Computed values

compound, space group, system, method, remark, result, experimental value
intermetallic Pt3AuSn8, R-3, under an applied pressure of 6 GPa, mBEEF, -, computed energy band gap 0.0 eV, -
ordered SnS0.25Se0.75, C2/m, -, PBEsol, -, mean atomic volume 26 Å3/atom, -
NbSn3Se8 (niobium tin selenide), P3m1, -, MS1, "doubtful: the average over energy may be far from the value at the Fermi level itself, and can even change the other way", D(E) averaged from about 0.4 eV below to about 0.4 eV above EF 0.210 states/eV per atom, -
CsRbAg2SSe, Amm2, -, r2SCAN, -, mean atomic volume 37 Å3/atom, -
CsKGe2Sb2, P3m1, -, PET-OMat-S (machine-learned potential), -, elastic constant C44 13.16 GPa; Poisson's ratio from the Hill-averaged bulk and shear moduli 0.248; polycrystalline longitudinal elastic wave velocity vl 3.084 km s⁻¹; polycrystalline transverse sound velocity 1.785 km s⁻¹; elastic Debye temperature θD 179.6 K, -
D019 Fe3Ge, P63/mmc, -3.6% biaxial strain in the (0001) plane, SevenNet-0 (machine-learned potential), -, E(ε) − E(0) 31.76 meV atom⁻¹; ⟨σ∥⟩ (tension positive) -13.12 GPa, -
Ag2ZnSiSe2Te2, C2, uniaxial [100] strain of +1%, r2SCAN, -, lattice parameter along the a axis 14.07 angstrom; b 5.800 angstrom; unit cell dimension c 5.779 angstrom; ρ 5.569 g/cc; average nearest-neighbor distance 2.478 angstrom; shortest Ag–neighbor distance in the first coordination shell 2.660 angstrom, -
intermetallic CoAu5Ga2Bi2, P3m1, -, r2SCAN, doubtful: it includes the strain energy of another functional's geometry, heat of formation 0.1 eV per atom, -
SrGaSiH, P3m1, -1.2% (10-10) biaxial strain, GW (G0W0 from HSE06), -, computed Eg^dir 1.809 eV, -
wurtzite InSb, -, uniaxial [0001] strain of +2.4%, HSE12s, -, computed energy band gap 0.2 eV, "unstrained InSb (zinc blende, F-43m): band gap 0.24 eV"
AlSc2CSn, P4/mmm, -, r2SCAN, -, reflectance at 589 nm 49.20 %; refractive index at 589 nm 3.290; extinction coefficient k at 589 nm 2.739; refractive index at 193 nm 1.315; extinction coefficient k at 193 nm 2.075, -
intermetallic Fe3PtPdNi7, Fmmm, "Fmmm chemical order, 100% hetero-pairs", PBEsol, -, heat of formation -0.1 eV per atom, -
CaCdZnSi2, I-4m2, -, HSE06, -, computed energy band gap 0.0 eV, -
CdHg2S2Se, Cmc21, -, Stillinger-Weber (force field), without LO-TO splitting, ω_max(Γ) 354 1/cm, -
BeSnZnSe3, P3m1, -, HSE06, doubtful: it includes the strain energy of another functional's geometry, heat of formation -0.5 eV per atom, -
intermetallic Pt2AuSn4, R-3m, +3% (0001) biaxial strain, PBEsol, -, mean atomic volume 23 Å3/atom, -